Crystal & Symmetry & System & observed & Method & Result \\
\hline
C$_2$HfSi & P3m1 & - & - & HSE06 & calculated maximum bandgap in the neighbourhood of the Fermi energy 1.596 eV; calculated energy gap between occupied and unoccupied states 1.596 eV \\
Al$_2$AsP & P3m1 & - & - & PBE & calculated maximum bandgap in the neighbourhood of the Fermi energy 1.596 eV; calculated energy gap between occupied and unoccupied states 1.596 eV \\
Mg3As2 & P42/nmc & - & Mg3As2 (cubic, Ia-3): band gap 2.6 eV & HSE06 & calculated maximum bandgap in the neighbourhood of the Fermi energy 1.927 eV; calculated energy gap between occupied and unoccupied states 1.927 eV \\
Ga$_3$InSSe$_3$ & P3m1 & $\mathrm{Cd_{In}}$, at a (0001) biaxial strain of +2% (ordered structure's axes), site fraction 1/4 & - & B3LYP & calculated maximum bandgap in the neighbourhood of the Fermi energy 0.566 eV; calculated energy gap between occupied and unoccupied states 0.000 eV \\
Si$_5$Sn & Cm & - & - & PBEsol & calculated maximum bandgap in the neighbourhood of the Fermi energy 0.216 eV; calculated energy gap between occupied and unoccupied states 0.216 eV \\
Ge$_5$Si$_2$ & P$\bar{1}$ & - & - & PBEsol & calculated maximum bandgap in the neighbourhood of the Fermi energy 0.393 eV; calculated energy gap between occupied and unoccupied states 0.393 eV \\
B1 SeSr & - & $\mathrm{S_{Se}}$, on 1 of 16 sublattice sites & undoped SeSr (Fm-3m): band gap 3.81 eV (single crystal, optical spectra) & PBE0@PBE & calculated maximum bandgap in the neighbourhood of the Fermi energy 3.879 eV; calculated energy gap between occupied and unoccupied states 3.879 eV \\
N$_8$Si$_3$Zr$_3$ & R3 & - & - & B3LYP & calculated maximum bandgap in the neighbourhood of the Fermi energy 4.060 eV; calculated energy gap between occupied and unoccupied states 4.060 eV \\
Cd4Zn2S3Se3 & P3m1 & neutral Zn interstitial, 36-atom cell & - & PBEsol+D3 & calculated maximum bandgap in the neighbourhood of the Fermi energy 0.358 eV; calculated energy gap between occupied and unoccupied states 0.358 eV \\
CdZn3Se3Te & Cm & Sb substituting for Zn (site 1 of 3), 8.33% Sb & - & PBEsol & calculated maximum bandgap in the neighbourhood of the Fermi energy 0.451 eV; calculated energy gap between occupied and unoccupied states 0.000 eV \\
w-AlN & - & neutral $\mathrm{N_{i}}$, 36-atom supercell & undoped AlN (wurtzite, P63mc): band gap 6.2 eV (300 K, direct) & HSE06@PBE & calculated maximum bandgap in the neighbourhood of the Fermi energy 1.904 eV; calculated energy gap between occupied and unoccupied states 1.736 eV; total magnetic moment per cell 1 μ_B; highest spin moment of any atom 0.211 μ_B \\
ScAl2N3 & Immm & B substituting for Al, 1 in 10 & - & HSE06 & calculated maximum bandgap in the neighbourhood of the Fermi energy 2.687 eV; calculated energy gap between occupied and unoccupied states 2.687 eV \\